Calculated properties

DFT (PBE) run on HfNbGe4 in F222 finished: longest Ge bond length in the first coordination shell = 3.424 Å
DFT (PBEsol) run on rock-salt tin(II) telluride in Fm-3m, under uniaxial strain of +0.8% in the [110] direction finished: volume per atom = 31.2 Å³/atom [experimental value: unstrained SnTe (Fm-3m): volume = 31.45 Å³/atom (diffraction)]
DFT (PBE) run on Ru2Co2NiSi10 in R3m, +0.75% uniaxial strain along [0001] finished: volume per atom = 13.9 Å³/atom
HSE06+D3(BJ)-ATM run on In2Al5AsSb4P2 in Cm finished: computed energy band gap = 1.23 eV
optB88-vdW run on rock-salt AgF in Fm-3m, +2.4% uniaxial strain along [001], other dimensions held finished: strain energy Es = 2.092 meV atom⁻¹, σ_uniaxial (tensile > 0) = 1.785 GPa
DFT-LDA run on sodium ferrate(V) in Pmn21 finished: net magnetization = 0.38 Bohr magnetons per atom
DFT (PBEsol) run on MnFeB2 in P21/m, -0.5% equibiaxial strain in (001) finished: volume per atom = 7.9 Å³/atom
DFT (PBE) run on MnCo2NiB2 in Cm finished: net magnetization = 0.56 Bohr magnetons per atom
SevenNet-l3i5 (machine-learned potential) run on Pt9Al2Ge in P-3m1 finished: volume per atom = 15.3 Å³/atom
r2SCAN meta-GGA run on Ru2FeSn in Fm-3m finished: C12 = 170.4 GPa, C44 = 121.9 GPa, maximum local spin moment = 3.308 μB, ν (Hill average) = 0.302, polycrystalline longitudinal sound velocity = 5.786 km s⁻¹, transverse elastic wave velocity in the polycrystal = 3.079 km s⁻¹ [experimental value: ordered moment = 3.16 μB (for Fe, 15 K, neutron powder diffraction)]
DFT-LDA run on In2SeS in R3m finished: lowest Γ-point phonon frequency excluding acoustic modes (imaginary reported as negative) = 42.85 1/cm
r2SCAN+D3(BJ) run on SnZnO2 in Pm, under 1 GPa finished: computed Eg^dir = 0.668 eV
DFT (PBE) run on antiperovskite Fe2Ni2N in P4/mmm, (001) in-plane biaxial strain of +2.4%, no out-of-plane cell relaxation finished: net magnetization = 1.28 Bohr magnetons per atom
MACE-MPA-0 (machine-learned potential) run on Zr3Ge3N8 in R3 finished: bulk modulus = 113 GPa
DFT-LDA run on vanadium(III) oxyfluoride in P21/c finished: computed energy band gap = 0.00 eV
DFT (PBEsol) run on praseodymium sesquioxide in P-3m1, under uniaxial strain of +3% in the [1-100] direction finished: net magnetization = 0.80 Bohr magnetons per atom
DFT (PBE) run on bcc Fe in Im-3m finished: volume per atom = 11.3 Å³/atom [experimental value: volume = 11.77 Å³/atom (300 K, diffraction)]
RPBE run on B2 TiRu finished: volume per atom = 14.9 Å³/atom [experimental value: volume = 14.42 Å³/atom (diffraction)]
DFT (PBE) run on In in I4/mmm finished: electronic DOS in a window of about ±0.4 eV centered on the Fermi energy = 0.460 states/eV per atom
DFT-LDA run on WAl2NbCo8 in P3m1 finished: computed energy band gap = 0.00 eV
PBE0@PBE run on GePH6F, sheet finished: computed Eg^dir = 6.915 eV
DFT (PBE) run on InGaPSb in Pmm2, in the InGaAsSb lattice finished: average nearest-neighbor distance = 2.652 Å, average distance from the P site to its 4 nearest neighbors = 2.570 Å
DFT (PBEsol) run on Rb3Sr in Pm-3m finished: volume per atom = 75.3 Å³/atom
PBE+D3(BJ) run on InGaSSe in P-3m1, +3.6% equibiaxial strain in (0001) finished: lowest Γ-point phonon frequency excluding acoustic modes (imaginary reported as negative) = 22.87 1/cm